First-principles data

Q: What does r²SCAN give for Sr7ZrSi6O21 [R-3]?
A: The bulk modulus is 89 GPa.

Task: estimate the r²SCAN result for NaBa3Ir2O9 [P6_3/mmc].
Answer: bulk modulus 91 GPa

Q: What does r²SCAN give for YNi4Al [Cmmm]?
A: The bulk modulus is 152 GPa.

Task: estimate the r²SCAN result for Th2Fe3B6 [Cmmm].
Answer: bulk modulus 175 GPa

Task: estimate the r²SCAN result for BaGa2GeS6 [P1].
Answer: bulk modulus 35 GPa

Q: What does r²SCAN give for Gd3Cu3Sb4 [I-43d]?
A: The bulk modulus is 80 GPa.

Q: What does r²SCAN give for Ca3SiO5 [I4/mcm]?
A: The bulk modulus is 107 GPa.

Q: What does r2SCAN+rVV10 give for Ca3GaAs3 [Pnma]?
A: The bulk modulus is 52 GPa.

Q: What does r²SCAN give for sylvanite (AgAuTe4)?
A: The bulk modulus is 31 GPa.
Experiment gives it a bulk modulus of 41.1 GPa (low-pressure monoclinic P2/c, single crystal, 300 K, high-pressure XRD).

Task: estimate the r2SCAN+rVV10 result for HgInGaS4 [I-4].
Answer: bulk modulus 40 GPa

Task: estimate the r²SCAN result for Li3Pt3As2 [Cmcm].
Answer: bulk modulus 95 GPa

Task: estimate the r2SCAN+rVV10 result for GeAs4Se8 [F-43m].
Answer: bulk modulus 40 GPa

Task: estimate the r²SCAN result for Cu6ZnAl3 [P3m1].
Answer: bulk modulus 112 GPa

Q: What does r²SCAN give for Fe6CoIn [P4/mmm]?
A: The bulk modulus is 167 GPa.

Task: estimate the r²SCAN result for WRh [Pmma].
Answer: bulk modulus 314 GPa

Q: What does r²SCAN give for Lu3InO [Pm-3m]?
A: The bulk modulus is 94 GPa.

Task: estimate the r2SCAN+rVV10 result for CuNiCoS4 [Imma].
Answer: bulk modulus 123 GPa

Task: estimate the r²SCAN result for SmGa2 [P6/mmm].
Answer: bulk modulus 80 GPa

Q: What does PBEsol give for TaMn2 Laves phase?
A: The bulk modulus is 257 GPa.

Task: estimate the r2SCAN+rVV10 result for Zn2VN3 [Cmc21].
Answer: bulk modulus 175 GPa

Task: estimate the r²SCAN result for Ta8Sn [C2/m].
Answer: bulk modulus 193 GPa

Q: What does r2SCAN+rVV10 give for Bi8Te3 [R-3m]?
A: The bulk modulus is 35 GPa.

Q: What does r2SCAN+rVV10 give for ordered InSe0.5S0.5 [R3m]?
A: The bulk modulus is 30 GPa.

Task: estimate the r²SCAN result for G-phase MnAl12.
Answer: bulk modulus 82 GPa

Task: estimate the r²SCAN result for antiperovskite Co3ZnN.
Answer: bulk modulus 218 GPa

Q: What does r²SCAN give for TiCoNi2 [Amm2]?
A: The bulk modulus is 203 GPa.

Task: estimate the r²SCAN result for perovskite Sc3AlN.
Answer: bulk modulus 116 GPa

Q: What does r²SCAN give for Mg3RuO6 [R-3]?
A: The bulk modulus is 143 GPa.

Q: What does r²SCAN give for TiCrAs [P-62m] (no spin)?
A: The bulk modulus is 190 GPa.

Task: estimate the r²SCAN result for RuRh7 [Fm-3m].
Answer: bulk modulus 290 GPa

Q: What does r2SCAN+rVV10 give for Ca3PdGe3 [C2/m]?
A: The bulk modulus is 65 GPa.

Task: estimate the r2SCAN+rVV10 result for TaNi5 [C2/m].
Answer: bulk modulus 244 GPa